Formula & Symmetry & Case & Method & Volume [Å³/atom] & expt. \\
\hline
CdSn3O4 & Amm2 & - & vdW-DF2 & 21 & - \\
TiO$_{2}$-II & No. 60 & - & rigid-ion Morse (force field) & 10 & TiO2 (P42/mnm): volume = 10.39 Å³/atom (diffraction) \\
4H-ZnS & P63mc & -2.4% uniaxial strain along [11-20] & Stillinger-Weber (force field) & 20 & unstrained ZnS (4-layer polytype, P63mc): volume = 19.81 Å³/atom (diffraction) \\
CaCO$_{3}$ & No. 12 & - & r2SCAN meta-GGA & 12 & CaCO3 (R-3c): volume = 12.26 Å³/atom (diffraction) \\